Simulation summary

Calculations on W2CrSe4Te2 (space group P3m1) (under an applied pressure of 4 GPa) with LDA yield a computed Eg of 0.6 eV.
Calculations on Sn2S3Te (space group P3m1) (-3% uniaxial strain along [1-100]) with rMS-RPBEl yield a computed Eg of 0.0 eV.
With DD-r2SCANH, we obtain for KPb2F5 (space group I4/mmm) a computed minimum direct band gap of 6.567 eV.
With r²SCAN, we obtain for Co6IrPt (space group P4/mmm) a computed Eg of 0.0 eV.
With HSE06, we obtain for Mg2Ge (space group Pnma) (-0.8% biaxial strain in the (001) plane) an electronic density of states near the Fermi level (within about 0.4 eV) of 0.127 states/eV per atom.
Calculations on CrPd5Te (space group P4/mmm) with PBEsol yield a volume per atom of 16 Å^3/atom.
Calculations on VCo (space group Pm-3m) (+3% [111] uniaxial strain, lateral dimensions fixed) with WC yield an electronic density of states near the Fermi level (within about 0.2 eV) of 1.053 states/eV per atom, a mean carrier speed at the Fermi energy of 2.563 10⁵ m/s, a degree of spin polarisation around EF of 70.52 % and a maximum local spin moment of 1.212 μ_B.
Calculations on FeAsO4 (space group C2) with r²SCAN yield a maximum local spin moment of 4.008 μ_B. When FeAsO4 (P21/c) is measured, the ordered moment is 4.01 μB (for Fe, 4.2 K, time-of-flight neutron powder diffraction).